First-principles data

r²SCAN+U run on Na2Fe(SO4)F3 (P21/m) finished: volume = 12.3 Å³ per atom
RPBE run on SmZn2Ga2 (I4/mmm) finished: adsorption energy of C by RPBE = 3.03 eV
the study of doping limits (r²SCAN+rVV10, against HSE06's band edges) run on Ba2GaTe4 (P21/c) finished: p-type doping limit above the valence-band top = 0.29 eV
GGA-PBEsol run on Nb3B2(001) surface (P4/mbm) finished: surface energy = 3.63 J/m²
r²SCAN+rVV10 run on Hg4BeTe5 (I-4) finished: net magnetic moment = 0.00 μB per atom
the study of doping limits (r²SCAN, against HSE06's band edges) run on Sr3MoO6 (R-3) finished: n-type doping limit below the conduction-band bottom = -0.47 eV, p-type doping limit above the valence-band top = 1.29 eV
a Pourbaix diagram (r²SCAN, with tabulated energies of ions and oxides) run on Zr3AlC (Cmcm), pH: 2 finished: driving force to decompose in water at pH 2 and 0.4 V = 5.27 eV per atom, share of its atoms other than O and H that dissolve or leave as gas at pH 2 and 0.4 V = 40 %, volume of the solids with oxygen that it turns into at pH 2 and 0.4 V, over its own = 1.2
r2SCAN meta-GGA run on Y5Co2Te2(010) surface (Cmcm) finished: surface energy = 0.80 J/m²